Cd3Be2Se4Te (space group R3m), +2% uniaxial strain along [0001] / hybrid DFT (HSE06) / calculated smallest valence-to-conduction band gap at the same k-point: 0.692 eV / E(ε) − E(0): 3.002 meV per atom / uniaxial normal stress (compression negative): 1.930 GPa
Sc2SbS (space group #166) / DFT-PBEsol / lowest Γ-point phonon frequency excluding acoustic modes (imaginary reported as negative): 165.3 cm⁻¹
Mg4ZnS5 (space group R3m), -0.75% uniaxial strain along [11-20] / DFT-PBEsol / average volume per atom: 21.8 Å³ per atom
Ba2IrO4 (space group #139) / DFT-PBEsol / incompressibility: 131 GPa
Ag3P11 (space group #8), under biaxial strain of -1.5% in the (001) plane / DFT (r2SCAN) / lattice parameter along the a axis: 12.83 Å / b-axis lattice constant: 7.460 Å / lattice parameter c: 6.665 Å / D_calc: 3.924 g/cm3 / mean nearest-neighbour distance: 2.244 Å / minimum first-shell distance around Ag: 2.468 Å [measured: unstrained Ag3P11 (monoclinic, Cm): density = 3.88 g/cm³ (X-ray density, X-ray diffraction)]
CuMoO4 (space group #63), +1.6% axial strain in the [100] direction / HSE03 / largest single-site spin moment (m_max): 0.768 μB
Sr2AsCl (space group #166) / HISS (remark: without LO-TO splitting) / highest optical phonon frequency at Γ: 171 cm⁻¹
AgInSn (space group #12), -1% axial strain in the [001] direction / hybrid DFT (HSE06) (remark: doubtful: it relaxed to a cell whose proportions differ from the given one's by over 8%) / average DOS within approximately ±0.2 eV of the Fermi level: 0.399 states/eV per atom / E(ε) − E(0): 0.360 meV per atom / uniaxial normal stress (compression negative): -0.412 GPa
DyLi2Pb (space group #225) / hybrid DFT (HSE06) / calculated E_gap: 0.00 eV
Te (space group #148), 0.5 GPa / DFT (r2SCAN) / average volume per atom: 35.4 Å³ per atom [measured: Te (P3121) at ambient pressure: volume = 33.99 Å³/atom (diffraction)]
HfTiCoIn (space group #99), +1% axial strain in the [110] direction / SevenNet-l3i5 (machine-learned potential) / average volume per atom: 17.7 Å³ per atom
LaPtAuCd2 (space group #129) / PET-MAD-S 1.6 (machine-learned potential) / formation energy from the elements: -0.62 eV/atom
defect zinc-blende Si3P4 / DFT-PBEsol / G_Hill: 56.33 GPa / VRH-averaged elastic modulus E: 134.9 GPa / C11: 128.4 GPa / C12: 47.20 GPa / C44: 70.13 GPa
TiBr2I2 (space group #65), +3.6% shear, axes [001] and [100] / CAM-B3LYP / calculated smallest valence-to-conduction band gap at the same k-point: 4.011 eV
Sr2Mn2OSe2F2 (space group #139), FM / DFT-PBEsol / average volume per atom: 17.0 Å³ per atom
Ge2H6O2S (space group Cmcm) / PBEsol+D3(BJ) / hole effective mass (harmonic mean over directions): 1.449 m_e